DFT results

According to HSEsol, WCaBa2O6 (Fm-3m, No. 225) has an atomic volume of 14.4 Å³/atom. When WCaBa2O6 (I4/m) is measured, the volume is 14.76 Å³/atom (diffraction).
According to DFT-PBEsol, LaCu3 (R-3m) has a c13 of 53.14 GPa, a c33 of 121.9 GPa, a c44 of 21.12 GPa, an orientationally averaged unscreened plasma frequency of 4.587 eV, a ħω_p,ab of 5.170 eV and an ωp ∥ c of 3.110 eV.
At the MGGAC level, Na2AuH5 (I4mm) shows a directionally averaged hole effective mass (harmonic mean) of 0.724 m_0.
According to DFT-r2SCAN, AlGaN2 (P4/nmm, No. 129) (biaxial ε∥ = -0.8%, (001) plane) has an atomic volume of 8.8 Å³/atom.
According to DFT-r2SCAN, SiC (Imm2, No. 44) has a calculated electronic band gap of 0.84 eV. Experimentally, SiC (3C) has a band gap of 2.3 eV (indirect; same value listed for 0 K and room temperature).
According to DFT-r2SCAN, CsK3Pb4O6 (R3) has a formation energy of -1.40 eV per atom.
At the DFT-PBEsol level, NaCsS2 (Imm2, No. 44) shows a calculated electronic band gap of 1.58 eV.
At the MS0 level, Ni5V (Cmmm, No. 65) shows a N(E) within ~0.2 eV of EF of 1.138 states/eV per atom.